First-principles data

## TlI (Fm-3m)
HSEsol results
calculated band gap: 2.44 eV
experiment: TlI (Cmcm): band gap 2.87 eV (single crystal, 2 K, polarised reflectance)

## SnMgNa5Sb (P-6m2, hexagonal)
HSE06 hybrid DFT results
calculated band gap: 0.58 eV

## Al3SbSe4 (C2/m, monoclinic)
DD-r2SCANH with spin-orbit coupling results
calculated band gap: 2.34 eV

## ScLiS2 (R-3m, rhombohedral)
HSE06 hybrid DFT results
calculated band gap: 2.48 eV